| Formula | Symmetry | Theory | Remark | Result | observed |
|---|---|---|---|---|---|
| tetragonal Ru$_2$CaO$_5$ | P4$_2$/mnm, #136 | HSE06 | - | largest atomic moment 1.12 μB; magnetisation 0.00 T; lead of parallel spins over the best other order -106 meV per magnetic atom | - |
| cubic Ir$_3$Mn$_2$O$_8$ | P4$_3$32, #212 | r2SCAN+U | the magnetic order is undecided | largest atomic moment 3.95 μB; magnetisation 0.29 T; size of the spin polarisation at Fermi level 62 %; lead of parallel spins over the best other order -32 meV per magnetic atom | - |
| tetragonal MnW$_3$Si$_8$ | P4/mmm, #123 | r²SCAN | the magnetic order is undecided | largest atomic moment 1.25 μB; magnetisation 0.07 T; size of the spin polarisation at Fermi level 10 %; lead of parallel spins over the best other order 4 meV per magnetic atom | - |
| orthorhombic HfMnCu$_2$S$_4$ | Pna2$_1$, #33 | r2SCAN+rVV10 | - | largest atomic moment 4.20 μB; magnetisation 0.00 T; lead of parallel spins over the best other order -28 meV per magnetic atom | - |
| cubic Cu$_3$GdO$_3$ | Im$\bar{3}$, #204 | r²SCAN | the magnetic order is undecided | largest atomic moment 6.87 μB; magnetisation 0.43 T; lead of parallel spins over the best other order -1 meV per magnetic atom | - |
| NH4CrCl3 | P21/c | r2SCAN+rVV10 | - | largest atomic moment 3.39 μB; magnetisation 0.00 T; lead of parallel spins over the best other order -9 meV per magnetic atom | - |
| monoclinic GaMn$_2$Li$_2$Te$_5$ | C2, #5 | r²SCAN | - | largest atomic moment 4.26 μB; magnetisation 0.34 T; size of the spin polarisation at Fermi level 100 %; lead of parallel spins over the best other order 30 meV per magnetic atom | - |
| tetragonal MnNdGe | P4/nmm, #129 | r²SCAN | 4f moments left out | largest atomic moment 3.90 μB; magnetisation 0.00 T; size of the spin polarisation at Fermi level 0.00 %; lead of parallel spins over the best other order -171 meV per magnetic atom | ordered moment 3.17 μB (for Mn, 2 K, neutron powder diffraction) |
| monoclinic NiTa$_2$O$_4$Se$_2$ | C2/c, #15 | r²SCAN | - | largest atomic moment 1.31 μB; magnetisation 0.00 T; lead of parallel spins over the best other order -91 meV per magnetic atom | - |
| monoclinic CdMgCu$_2$O$_4$ | C2/m, #12 | r²SCAN | - | largest atomic moment 0.63 μB; magnetisation 0.00 T; lead of parallel spins over the best other order -13 meV per magnetic atom | - |
| Ti2RuSi | Fm-3m | r²SCAN | - | largest atomic moment 0.68 μB; magnetisation 0.00 T; size of the spin polarisation at Fermi level 0.00 %; lead of parallel spins over the best other order -17.5 meV per magnetic atom | - |
| hexagonal V$_2$TaZrSe$_6$ | P6$_3$, #173 | r2SCAN+rVV10 | - | largest atomic moment 2.21 μB; magnetisation 0.00 T; size of the spin polarisation at Fermi level 0.00 %; lead of parallel spins over the best other order -34 meV per magnetic atom | - |
| spinel V$_2$CuS$_4$ | - | PBEsol | - | largest atomic moment 0.90 μB; magnetisation 0.00 T; size of the spin polarisation at Fermi level 0.00 %; lead of parallel spins over the best other order -47 meV per magnetic atom | - |
| cubic Ir$_3$Nd$_2$NaO$_{11}$ | Pn$\bar{3}$, #201 | r²SCAN | 4f moments left out | largest atomic moment 0.51 μB; magnetisation 0.00 T; size of the spin polarisation at Fermi level 0.00 %; lead of parallel spins over the best other order -28 meV per magnetic atom | - |
| BiNb2O7 | P2 | r2SCAN+rVV10 | the magnetic order is undecided | largest atomic moment 0.56 μB; magnetisation 0.00 T; lead of parallel spins over the best other order 0.0 meV per magnetic atom | - |
| orthorhombic SnMnS$_2$ | Pmn2$_1$, #31 | r2SCAN+rVV10 | - | largest atomic moment 4.13 μB; magnetisation 0.00 T; lead of parallel spins over the best other order -194 meV per magnetic atom | - |
| GaAlVO4 | Imma | r2SCAN+U | - | largest atomic moment 2.13 μB; magnetisation 0.00 T; lead of parallel spins over the best other order -185.1 meV per magnetic atom | - |
| orthorhombic Fe$_3$Mn$_2$Ge$_3$ | Cmcm, #63 | r²SCAN | the magnetic order is undecided | largest atomic moment 3.47 μB; magnetisation 1.46 T; size of the spin polarisation at Fermi level 34 %; lead of parallel spins over the best other order 2 meV per magnetic atom | - |
| tetragonal Y$_5$B | I4/m, #87 | r²SCAN | - | largest atomic moment 0.21 μB; magnetisation 0.00 T; size of the spin polarisation at Fermi level 0.00 %; lead of parallel spins over the best other order -20 meV per magnetic atom | - |
| TiVMnC | I4mm | r²SCAN | - | largest atomic moment 2.03 μB; magnetisation 0.08 T; size of the spin polarisation at Fermi level 6 % | - |
| tetragonal manganese telluride | P4/nmm, #129 | r2SCAN+rVV10 | - | largest atomic moment 4.19 μB; magnetisation 0.00 T; lead of parallel spins over the best other order -340.2 meV per magnetic atom | MnTe (NiAs type, P63/mmc): ordered moment 5 μB (for Mn) |
| orthorhombic SnNiY$_2$Se$_6$ | Pmc2$_1$, #26 | r2SCAN+rVV10 | - | largest atomic moment 1.25 μB; magnetisation 0.00 T; lead of parallel spins over the best other order -82 meV per magnetic atom | - |
| tetragonal Al$_{24}$CrTi$_7$ | P4/mmm, #123 | r²SCAN | the magnetic order is undecided | largest atomic moment 2.58 μB; magnetisation 0.04 T; size of the spin polarisation at Fermi level 0.00 % | - |
| triclinic NbGaO$_3$ | P$\bar{1}$, #2 | r²SCAN | the magnetic order is undecided | largest atomic moment 0.42 μB; magnetisation 0.00 T; size of the spin polarisation at Fermi level 0.00 % | - |
| monoclinic RuCu$_2$O$_3$ | C2/m, #12 | r²SCAN | the magnetic order is undecided | largest atomic moment 0.92 μB; magnetisation 0.17 T; size of the spin polarisation at Fermi level 29 %; lead of parallel spins over the best other order -9 meV per magnetic atom | - |
| monoclinic TiPdCoO$_6$ | P2/c, #13 | r2SCAN+U | - | largest atomic moment 0.92 μB; magnetisation 0.00 T; lead of parallel spins over the best other order -13.1 meV per magnetic atom | - |
| tetragonal V$_8$Si$_3$O$_{16}$ | P$\bar{4}$m2, #115 | r2SCAN+U | - | largest atomic moment 1.72 μB; magnetisation 0.00 T | - |
| hexagonal GeRu$_2$O$_5$ | P6$_3$/mmc, #194 | r²SCAN | the magnetic order is undecided | largest atomic moment 0.70 μB; magnetisation 0.26 T; size of the spin polarisation at Fermi level 100 %; lead of parallel spins over the best other order 0.0 meV per magnetic atom | - |
| trigonal Ga$_4$CrV$_7$N$_4$ | P$\bar{3}$m1, #164 | r²SCAN | - | largest atomic moment 2.31 μB; magnetisation 0.00 T; size of the spin polarisation at Fermi level 0.00 %; lead of parallel spins over the best other order -15 meV per magnetic atom | - |
| hexagonal Cr$_3$ScAs$_3$ | P6$_3$/mmc, #194 | r2SCAN+rVV10 | the magnetic order is undecided | largest atomic moment 3.16 μB; magnetisation 0.33 T; size of the spin polarisation at Fermi level 41 % | - |
| monoclinic ZrGa$_2$NiN$_4$ | Cm, #8 | r²SCAN | the magnetic order is undecided | largest atomic moment 1.47 μB; magnetisation 0.25 T; size of the spin polarisation at Fermi level 100 %; lead of parallel spins over the best other order 0.0 meV per magnetic atom | - |
| monoclinic BeAu$_5$VSb$_3$ | C2/m, #12 | r2SCAN+rVV10 | - | largest atomic moment 2.09 μB; magnetisation 0.00 T; size of the spin polarisation at Fermi level 0.00 %; lead of parallel spins over the best other order -126 meV per magnetic atom | - |